- C10H4Cl2N2S (space group P-1), at 6 GPa: evGW0@PBEsol calculated smallest direct gap 2.461 eV
- Ag4 Bi1 Cs4 Sb3 Tl4 (space group R3m): PET-OMat-S (machine-learned potential) elastic constant C44 8.11 GPa, Poisson's ratio (Hill average) 0.286, longitudinal speed of sound in a polycrystal 2.176 km/s, transverse speed of sound in a polycrystal 1.191 km/s, elastic Debye temperature 117.4 K
- Ba1 Ca5 O6 (space group C2/m), (001) biaxial strain, ε = -1.5%: HSE06 hybrid DFT calculated band gap 4.77 eV
- alpha-SnSe (space group Pnma), +3.6% shear strain between [100] and [010]: DFT-LDA onset of strong absorption (10 per μm) 1.306 eV, reflectance at 589 nm 50.83 %, refractive index at 589 nm 4.763, extinction coefficient at 589 nm 2.353, refractive index at 193 nm 0.876, extinction coefficient at 193 nm 2.002 [measured: unstrained SnSe (orthorhombic distorted rock salt, Pnma): refractive index = 3.9 (300 K)]
- Fe3Ir4 (space group I4/mmm): GGA-PBEsol lattice constant a 2.686 Å, lattice constant c 24.85 Å, density 17.35 g/cm³, mean distance to the nearest neighbour 2.546 Å
- Br6 Cd1 Ni2 (space group P-31m): HSE06 hybrid DFT largest spin moment on one atom 1.638 μB
- Co7 Cu1 Nb3 Ti1 (space group R3m): MACE-MPA-0 (machine-learned potential) shear modulus (Hill average) 68.67 GPa, Young's modulus (Hill average) 185.7 GPa, elastic constant C11 318.2 GPa, elastic constant C12 168.6 GPa, elastic constant C13 151.9 GPa, elastic constant C33 300.6 GPa
- C4H7BrAtNS2 (space group Cc): HSE06 hybrid DFT density 2.534 g/cm³, mean distance to the nearest neighbour 1.401 Å, lattice constant a 17.01 Å, lattice constant b 6.029 Å, lattice constant c 13.50 Å, β of the conventional cell 126.8 °
- C1 Hf1 Nb1 Sb1 (space group P-3m1): r2SCAN meta-GGA density 10.15 g/cm³, mean distance to the nearest neighbour 2.423 Å, lattice constant a 3.407 Å, lattice constant c 13.19 Å, mean distance from the Sb site to its 12 nearest neighbours 3.162 Å
- oP10-iron tetraboride, (001) biaxial strain, ε = -3%: r2SCAN meta-GGA lattice constant a 4.379 Å, lattice constant b 5.096 Å, lattice constant c 3.056 Å, density 4.825 g/cm³, mean distance to the nearest neighbour 1.715 Å, shortest distance from B to its first shell of neighbours 1.657 Å [measured: FeB4 (orthorhombic Pnnm): a = 4.579, b = 5.298, c = 2.999 Å (single crystal X-ray diffraction, on the paper's own axes)]
- Fe1 Mn2 Ni6 (space group C2/m): r2SCAN meta-GGA magnetic moment 1.62 μB/atom
- Al4 Au4 Ni3 Pd1 Pt4 (space group I4mm): PET-OMat-S (machine-learned potential) formation energy -0.50 eV/atom
- Ti2InN MAX phase: MS-PBEl density of states within about 0.2 eV of the Fermi level 0.507 states/eV per atom
- ZrSn2PtSe8 (space group P2/m), at 4 GPa: PET-OMat-S+D3(BJ) (machine-learned potential) volume 22.3 Å³/atom
- NbSnPtS6 (space group P3m1), at 2 GPa: r2SCAN+rVV10 change in volume -4.809 %
- Co1 Mn5 (space group Pmmm): rMS-RPBEl (remark: doubtful: it includes the strain energy of another functional's geometry) formation energy 0.24 eV/atom